1. Sn3Si6C (space group Imm2, #44), (001) in-plane biaxial strain of +2%: HSE12s cell volume per atom 22.1 A^3/atom
2. MgCd2S2Te (space group P3m1, #156), under 6 GPa pressure: DFT (r2SCAN) (remark: without LO-TO splitting) highest optical phonon frequency at Γ 345 1/cm
3. In2NP (space group P3m1, #156): DFT (PBEsol) cell volume per atom 20.1 A^3/atom
4. YScZn2 (space group Fm-3m, #225): DFT (r2SCAN) cell volume per atom 20.6 A^3/atom
5. Hf3CO2 (space group Immm, #71), (001) in-plane biaxial strain of +2%: DFT (r2SCAN) average DOS within approximately ±0.2 eV of the Fermi level 0.312 states/eV per atom, E(ε) − E(0) 10.14 meV/atom, mean in-plane stress (negative in compression) 6.276 GPa
6. SnHfS2Se2 (space group P3m1, #156): r²SCAN+rVV10 ρ_calc 5.895 g cm⁻³, mean NN distance 2.606 Å, unit cell dimension a 3.717 Å, c lattice constant 24.44 Å, average nearest-neighbor distance at the 6-coordinate Hf site 2.611 Å
7. rock-salt CaTe (space group Fm-3m), +4.5% biaxial strain in the (110) plane: DFT (r2SCAN) ρ_calc 4.013 g cm⁻³, mean NN distance 3.227 Å, minimum first-shell distance around Te 3.227 Å, maximum distance from Te to its first-shell neighbors 3.338 Å, out-of-plane strain ε_⊥ for the (110) orientation -2.573 % [measured: unstrained CaTe (B1, Fm-3m): density 4.33 g/cm³]
8. ZrCu3S4 (space group P-43m): hybrid DFT (HSE06) E_f -0.66 eV per atom
9. NaAg2BiCl6 (space group R3, #146): TM (remark: doubtful: it includes the strain energy of another functional's geometry) E_f -1.00 eV per atom
10. titanium orthosilicate (TiSiO4) (space group I41/a, #88): r²SCAN+D3(BJ) cell volume per atom 8.8 A^3/atom
11. Ag5H4F (space group C2/m, #12): DFT (r2SCAN) cell volume per atom 11.7 A^3/atom
12. RbRhS2 (space group R-3m, #166): DFT (PBEsol) (remark: doubtful) orientationally averaged electronic relative permittivity ε_r,∞ 10.48, isotropic average of the lattice thermal conductivity tensor at 300 K 9.493 W m⁻¹ K⁻¹, basal-plane (⊥ c) lattice thermal conductivity at T = 300 K 12.21 W m⁻¹ K⁻¹, phonon thermal conductivity along the c-axis at 300 K 4.050 W m⁻¹ K⁻¹, average κ_L at 300 K (isotopically pure) 9.678 W m⁻¹ K⁻¹, directionally averaged long-wavelength refractive index 3.237
13. PdCdF6 (space group R-3, #148): DFT (PBEsol) cell volume per atom 13.7 A^3/atom [measured: volume 13.40 Å³/atom (diffraction)]
14. Ge3Se (space group Cmcm): DFT (r2SCAN) lowest zone-center optical phonon frequency (negative if imaginary) 37.87 1/cm
15. La2Pb2S3OCl2 (space group Pm, #6): B3LYP theoretical E_g^dir 3.064 eV
16. Mg2PbHg3Se3Te3 (space group Cm): WC theoretical E_g^dir 0.547 eV